Computed values

Formula & Symmetry & expt. & Method & Result \\
\hline
Si$_{5}$O$_{25}$P$_{6}$ & R$\bar{3}$, #148 & - & HSE06 & calculated direct gap E$_{g}$^dir 7.89 eV \\
Gd$_{2}$O$_{6}$Se & C2/c, #15 & - & HSE06 & calculated direct gap E$_{g}$^dir 5.11 eV \\
TiO$_{2}$ & Pmmn, #59 & TiO2 (anatase, I41/amd): smallest direct gap 3.5 eV; TiO2 (rutile, P42/mnm): density 4.2 g/cm³ (specific gravity) & HSE06 & calculated direct gap E$_{g}$^dir 4.77 eV; mass density 3.62 g/cc; energy relative to the most stable decomposition products 67 meV atom⁻¹ \\
V$_{2}$O$_{5}$ & P4$_{2}$/mbc, #135 & V2O5 (Pmmn): smallest direct gap 2.3 eV (powder, diffuse reflectance), density 3.4 g/cm³ (given as relative density) & HSE06 & calculated direct gap E$_{g}$^dir 2.70 eV; mass density 2.57 g/cc; energy relative to the most stable decomposition products -40 meV atom⁻¹ \\
CdK$_{2}$H$_{4}$ & Pnma, #62 & - & HSE06 & calculated direct gap E$_{g}$^dir 4.94 eV; calculated band gap with SOC 4.90 eV \\
CuNi4O5 & I4/m & - & r²SCAN+U & calculated direct gap E$_{g}$^dir 1.08 eV \\
HgCaRb$_{2}$F$_{6}$ & R3, #146 & - & HSE06 & calculated direct gap E$_{g}$^dir 5.25 eV; calculated band gap with SOC 5.10 eV \\
Hf$_{2}$Sc$_{4}$PbO$_{12}$ & P1, #1 & - & r²SCAN & calculated direct gap E$_{g}$^dir 2.88 eV \\
AgAc$_{2}$LiO$_{4}$ & P$\bar{1}$, #2 & - & HSE06 & calculated direct gap E$_{g}$^dir 3.58 eV; calculated band gap with SOC 3.36 eV \\
Sn$_{12}$GdSr$_{2}$RbO$_{16}$ & P3, #143 & - & HSE06 & calculated direct gap E$_{g}$^dir 2.50 eV \\
Al$_{2}$Zn$_{5}$HgCu$_{2}$Te$_{10}$ & C2, #5 & - & r²SCAN+rVV10 & calculated direct gap E$_{g}$^dir 1.33 eV \\
alpha-cadmium sulfate & - & - & HSE06 & calculated direct gap E$_{g}$^dir 5.70 eV; calculated band gap with SOC 5.33 eV \\
Ba3Ge2Se2 & Amm2 & - & HSE06 & calculated direct gap E$_{g}$^dir 1.65 eV \\
In$_{2}$ScTl$_{3}$Se$_{6}$ & C2/m, #12 & - & HSE06 & calculated direct gap E$_{g}$^dir 0.69 eV; calculated band gap with SOC 0.31 eV \\
La$_{2}$Pb$_{4}$O$_{7}$ & C2/m, #12 & - & HSE06 & calculated direct gap E$_{g}$^dir 2.86 eV \\
Ba2Ge3SiO10 & C2/m & - & HSE06 & calculated direct gap E$_{g}$^dir 4.25 eV; mass density 5.85 g/cc; energy relative to the most stable decomposition products 82 meV atom⁻¹ \\
Ta$_{2}$MgSrBa$_{2}$O$_{9}$ & P3m1, #156 & - & HSE06 & calculated direct gap E$_{g}$^dir 5.10 eV \\
GaIn$_{6}$Bi$_{4}$TlS$_{18}$ & Pm, #6 & - & HSE06+D3 & calculated direct gap E$_{g}$^dir 2.33 eV; mass density 5.93 g/cc; energy relative to the most stable decomposition products 36 meV atom⁻¹ \\
Ca$_{3}$Rb$_{2}$Si$_{4}$Te$_{4}$O$_{24}$ & R$\bar{3}$, #148 & - & HSE06 & calculated direct gap E$_{g}$^dir 5.50 eV \\
Zn$_{3}$Cs$_{4}$F$_{10}$ & Cmce, #64 & - & HSE06 & calculated direct gap E$_{g}$^dir 7.16 eV \\
AlInP$_{2}$ & F$\bar{4}$3m, #216 & In0.5Al0.5P (zincblende random alloy, F-43m): smallest direct gap 2.6 eV (film, low-temperature optical absorption) & HSE06 & calculated direct gap E$_{g}$^dir 1.94 eV \\
ZrTa2O7 & Pnna & - & HSE06 & calculated direct gap E$_{g}$^dir 4.52 eV; calculated band gap with SOC 4.51 eV \\
W$_{2}$CdCaO$_{8}$ & I$\bar{4}$, #82 & - & HSE06 & calculated direct gap E$_{g}$^dir 4.75 eV; calculated band gap with SOC 4.66 eV \\
Tl$_{2}$TeO$_{3}$ & P$\bar{3}$, #147 & - & HSE06 & calculated direct gap E$_{g}$^dir 3.16 eV; calculated band gap with SOC 2.64 eV \\